We ran MACE-MPA-0 (machine-learned potential) on H$_{2}$ZrTeO$_{6}$ [#148] and found that its lowest optical-branch frequency at the BZ center (negative for an imaginary mode) is -1358 cm-1.

We ran PBEsol on beta-sodium disulfide [#194] (under biaxial strain of -3% in the (11$\bar{2}$0) plane) and found that its lowest optical-branch frequency at the BZ center (negative for an imaginary mode) is 70.27 cm-1.

We ran PBEsol on titanium dioxide [#122] (lattice parameters set to SnO$_{2}$ values) (remark: doubtful) and found that its n$_{e}$ − n$_{o}$ is -0.047. In the lab, unstrained TiO2 (rutile, P42/mnm) shows a size of the birefringence of 0.287 (mean value).

When w-indium nitride is calculated with LDA, the elastic stiffness coefficient c$_{44}$ is 44.56 GPa, the Poisson's ratio (Voigt–Reuss–Hill average) is 0.333, the Vickers hardness predicted by an empirical model is 7.604 GPa, the isotropic aggregate V$_{P}$ is 5.372 km s⁻¹, the v$_{t}$ (polycrystal) is 2.687 km s⁻¹ and the θ$_{D}$ from elastic constants is 361.2 K. Experimentally, it has a nanoindentation hardness of 8.8 GPa (295 K, nanoindentation on the basal faces) and a Debye temperature of 660 K (wurtzite, calorimetric, calorimetry). Experimentally, InN (P63mc) has a C44 of 55 GPa (film, grazing-incidence inelastic x-ray scattering).